Computed values

Formula	Space group	System	Functional	Remark	Result	measured
Mo1 Si6 Zr1	P4/mmm, #123	-	DFT-r2SCAN	-	D(E) averaged from about 0.2 eV below to about 0.2 eV above E<sub>F</sub> 0.522 states/eV per atom; spin polarization P close to the Fermi level -5.60 %; largest local spin magnetic moment μ<sub>spin</sub> 0.497 μ_B	-
Hg2 Mg4 Se1 Te5	P3m1, #156	-0.8% uniaxial strain along [11-20]	DFT-PBEsol	-	lowest ω<sub>opt</sub>(Γ) (< 0 if imaginary) 15.02 cm^-1	-
Ce2Ru2Zn	Immm	-	DFT-HSE06	-	E<sub>form</sub> -0.49 eV atom⁻¹	-
Ag1 Au2 In2 Ni1	P-4m2, #115	-	DFT-PBEsol	-	lowest ω<sub>opt</sub>(Γ) (< 0 if imaginary) 56.03 cm^-1	-
1T-HfSe2	P-3m1	-3.6% biaxial strain in the (0001) plane	r2SCAN+D3(BJ)	-	energy relative to the unstrained structure 32.61 meV atom⁻¹; ⟨σ<sub>∥</sub>⟩ (tension positive) -6.121 GPa	-
Mo1 Ta1 Ti1 W1	P4mm, #99	-	PET-OMat-S (machine-learned potential)	-	lowest ω<sub>opt</sub>(Γ) (< 0 if imaginary) 107.0 cm^-1	-
Mg1 Na2 Se4 Si1	I-42m, #121	-	DFT-PBEsol	-	theoretical E<sub>g</sub>^dir 2.193 eV	-
Co1 Fe1 Mo1 Pb1	F-43m, #216	on the lattice of CrFeCoPb	DFT-r2SCAN	without LO-TO splitting	highest optical phonon frequency at Γ 211 cm^-1	-
L10 MnPd	P4/mmm	+2% uniaxial strain along [001]	DFT-HSE06	-	V/N 15.6 Å³/atom	unstrained MnPd (P4/mmm): volume 14.84 Å³/atom (diffraction)
ordered Cd<sub>0.75</sub>Hg<sub>0.25</sub>Te	R3m, #160	at 2 GPa	Stillinger-Weber (force field)	-	lowest ω<sub>opt</sub>(Γ) (< 0 if imaginary) 31.69 cm^-1	-
Hf2SiGeO8	C222	-	RS-DDH	-	theoretical band gap E<sub>g</sub> 6.16 eV	-
Cl2 Hg1 Mn1	C2/m, #12	-	PBEsol+DMFT	-	maximum long-time d-shell magnetic moment in the paramagnetic phase 4.854 μ_B; largest instantaneous d-shell magnetic moment 4.869 μ_B	-